Computed values

We ran TM on MgSc<sub>3</sub>Ni<sub>2</sub> (P4/mmm) and found that its density of states within about 0.2 eV of the Fermi level is 0.772 states/eV per atom.
We ran MVS on Al<sub>5</sub>PAs<sub>4</sub> (R-3m) (ε_[0001] = +3.6%, uniaxial) and found that its calculated band gap is 0.0 eV.
When RhCu2Al3 (P-3m1) is calculated with optB86b-vdW, the calculated band gap is 0.0 eV.
When BaPd<sub>2</sub>S<sub>4</sub> (P2<sub>1</sub>/m) (under biaxial strain of -0.8% in the (001) plane) is calculated with r2SCAN (remark: doubtful), the hole mass (harmonic mean over directions) is 1.610 m_e.
When K<sub>3</sub>AlF<sub>6</sub> (I4/m) is calculated with r2SCAN, the formation energy is -3.4 eV/atom. Experimentally, K3AlF6 (I41/a) has a formation enthalpy of -3.4804 eV/atom.
When MnFe<sub>5</sub>CoGe (P2/m) (under biaxial strain of +1% in the (100) plane) is calculated with PBEsol, the spin polarisation near the Fermi level is 2.49 %, the largest spin moment on one atom is 2.416 μB, the energy relative to the unstrained cell is 3.024 meV/atom and the mean in-plane stress, positive in tension is 4.233 GPa.
When Co<sub>5</sub>Ni<sub>3</sub>Fe<sub>2</sub> (Amm2) is calculated with HSE06, the density of states within about 0.2 eV of the Fermi level is 0.336 states/eV per atom, the spin polarisation near the Fermi level is -32.48 % and the largest spin moment on one atom is 3.224 μB.
When alpha-NbPt<sub>3</sub> (under biaxial strain of -1% in the (001) plane) is calculated with PET-OMAD-S (machine-learned potential), the volume is 15 Å³/atom. When unstrained NbPt3 (P21/m) is measured, the volume is 15.35 Å³/atom (diffraction).
We ran HSE06 on Pt<sub>2</sub>Pd<sub>3</sub>Cu (P4/mmm) (ε_[100] = +1.6%, uniaxial) and found that its calculated band gap is 0.0 eV.
We ran PBEsol on AgSO<sub>3</sub> (P2<sub>1</sub>/m) and found that its density is 5.067 g/cm³, its mean distance to the nearest neighbour is 1.704 Å, its lattice constant b is 6.600 Å, its lattice constant c is 6.518 Å, its β of the conventional cell is 93.40 ° and its mean distance from the S site to its first shell of neighbours is 1.731 Å.
We ran r2SCAN+D3(BJ) on C5H4F2OS2 (C2/c) (remark: doubtful) and found that its hole mass (harmonic mean over directions) is 3.705 m_e.
When NiAs-type NbS (P63/mmc) (-2.25% uniaxial strain along [11-20], other dimensions held) is calculated with PBEsol, the density of states within about 0.2 eV of the Fermi level is 0.641 states/eV per atom, the mean Fermi velocity is 5.331 10⁵ m/s, the energy relative to the unstrained cell is 6.297 meV/atom and the uniaxial stress, positive in tension is -6.256 GPa.
We ran r2SCAN on BiInK2I6 (R3) and found that its mean electron effective mass is 0.36 m_e.
When Fe<sub>5</sub>Co<sub>3</sub>B<sub>8</sub> (Cm) is calculated with r2SCAN (remark: doubtful), the lattice constant a is 7.926 Å, the lattice constant b is 5.914 Å, the lattice constant c is 5.371 Å, the density is 7.157 g/cm³, the mean distance to the nearest neighbour is 1.953 Å and the β of the conventional cell is 90.62 °.
When LuAg<sub>2</sub> (P6/mmm) is calculated with r2SCAN, the density is 10.37 g/cm³, the mean distance to the nearest neighbour is 2.857 Å, the lattice constant a is 4.681 Å, the lattice constant c is 3.297 Å and the mean distance from the Ag site to its 3 nearest neighbours is 2.703 Å.
We ran r2SCAN+D3(BJ) on CH<sub>7</sub>Ga<sub>3</sub>O (P-1) (under biaxial strain of -2.4% in the (010) plane) (remark: doubtful) and found that its hole mass (harmonic mean over directions) is 1.121 m_e.